Calculated properties

According to VASP (PBEsol with hybrid band edges), SnS doped to 10^18.15 cm⁻³ with sodium, grown at 325 °C in 10^−2.5 bar of hydrogen with the anion chemical potential a fraction 1 of the way from the anion-poor to the anion-rich limit, and subsequently annealed at 275 °C (remark: hydrogen from H2 or its compound with the anion, whichever gives it the lower chemical potential) has a log10 of the holes per cm³ of 18.54.
At the DFT (PBE) level, the La-Y-Re-Ru compound LaYReRu3 (P-3m1) shows an energy of formation of -0.17 eV/atom.
According to r2SCAN+rVV10, CaPt2Ge2 (calcium platinum germanide) (P4/nmm) has an energy of formation of -0.82 eV/atom.
According to r2SCAN+rVV10, Ba3ZrTi2O9 (P-3m1) has a density of 6.19 g/cm³, an energy above competing phases of 3 meV/atom and a cohesive energy of 6.75 eV/atom.
According to DFT (r2SCAN), the La-Rh-Ga compound La2RhGa (Amm2) has a volume of 25.8 Å³/atom.
At the DFT (PBE) level, ZrHg3 (Pm-3m) shows a net moment of 0.00 μB/atom.
At the r2SCAN+rVV10 level, Rb3Cd2Cl7 (rubidium cadmium chloride) (I4/mmm) shows an energy of formation of -1.90 eV/atom.
According to DFT (r2SCAN), a neutral Ag vacancy in AgTaS3 (silver tantalum sulfide) (Cmcm) (Ag-rich conditions) has a defect formation energy of 0.61 eV.
According to DFT (r2SCAN), Rb2NiF6 (rubidium hexafluoronickelate(IV)) (Fm-3m) has a volume of 16.5 Å³/atom. Experimentally, Rb2NiF6 (Fm-3m) has a volume of 16.83 Å³/atom (diffraction).
According to VASP (PBE, full mesh), O in a 7 µm thick Si layer doped to 5.5 × 10¹⁴ cm⁻³ has a first level above the valence edge of 0.900 eV, a last level's depth under the conduction edge of 0.254 eV and a log10 of the dark current of -19.2 A/cm².
At the PET-MAD corrected by r2SCAN, by classical dynamics level, RaPaF7 (P21/m) (element: F, temperature: 800, vacancies: 0) shows a log10 of F's tracer diffusion coefficient (or its upper limit) at 800 K in the perfect crystal, in dynamics under a potential corrected by DFT of -5.38 cm²/s.
At the DFT (r2SCAN) level, a (100)-oriented surface of Ba-Cu-Al compound BaCu4Al (Cmmm) shows a work function of 3.28 eV.